PBEsol predicts that the (100) facet of Ru₂CSi (P2₁, #4) (film 4.4 angstroms in thickness) has a DOS within ~0.2 eV of EF of 0.383 states/eV per atom.

LDA predicts that a sheet of ScTaS6 (Pm) (1 layer) (remark: doubtful) has a vacuum work function of 4.62 eV.

PET-OMat-S (machine-learned potential) predicts that Zn₂CdMgO₄ (Amm2, #38) has a mean atomic volume of 14.0 Å³ per atom.

Experiment gives ZnSe (F-43m) a formation enthalpy of -163.2 kJ/mol, or -0.8457 eV/atom (zincblende, 300 K). PBE+D4 predicts that ZnSe (remark: doubtful: it includes the strain energy of another functional's geometry) has an E_f of -0.67 eV per atom.

PBEsol gives Na4Br3Cl (P4/mmm) (under +1% of biaxial strain in the (001) plane) an a of 5.902 angstrom and a c of 5.830 angstrom.

When undoped ZnS (2H, P63mc) is measured, the band gap is 3.91 eV (2 K, gap at Gamma). PBE predicts that a substitutional phosphorus impurity at the sulfur site in wurtzite ZnS (substitution level 1/18) has a calculated largest energy gap near the Fermi level of 1.898 eV and a calculated ε(lowest unoccupied) − ε(highest occupied) of 0.000 eV.

RPBE predicts that a substitutional zinc impurity at the gallium site in Al₃GaO₆ (R3, #146) (substitution level 1/4) has a calculated ε(lowest unoccupied) − ε(highest occupied) of 0.000 eV.

PBEsol predicts that a neutral carbon vacancy defect in Ge₃C (P6̄m2, #187) (Ge-rich limit, 32-atom supercell) has an E_form of 2.13 eV.

PET-OMat-S (machine-learned potential) gives the (010) facet of FeCo (P2₁/m, #11) (film 7.9 angstroms in thickness) a surface energy γ of 2.34 J m⁻².

PBE0 predicts that Ge₄HfSn₂SiO₁₆ (P1, #1) has a calculated VBM–CBM gap of 5.62 eV.

LDA gives a two-dimensional crystal of ZrSeTe (P3m1, #156) (thickness 1 layer) a DOS within ~0.2 eV of EF of 0.258 states/eV per atom.

In the lab, bulk GaP (F-43m) shows a band gap of 2.26 eV (300 K). PBE+D3(BJ) predicts that the (110) facet of GaP (film 3.8 angstroms in thickness) has a calculated VBM–CBM gap of 1.92 eV.

PET-MAD-S 1.6 (machine-learned potential) gives AlInCTe (R3m, #160) a mean atomic volume of 22.5 Å³ per atom.

In experiments on MgZn3O4 (alloy, P63mc), the band gap is 3.83 eV (film, optical absorption). GW (G₀W₀@PBE) gives MgZn3O4 (P-43m) a calculated VBM–CBM gap of 2.27 eV.

Experimentally, GeO2 (tetragonal, P42/mnm) has a density of 6.24 g/cm³. PBE predicts that GeO2 (P6422) has a crystal density of 3.441 g/cm³, a mean nearest-neighbour (NN) spacing of 1.751 angstrom, an a of 5.426 angstrom, a c of 5.941 angstrom and an average distance between Ge and its 4 nearest neighbours of 1.751 angstrom.

PBE gives the (11-20) surface of PbCdSSe (R3m) (4.1 Å film) an E_vac − E_VBM of 5.16 eV.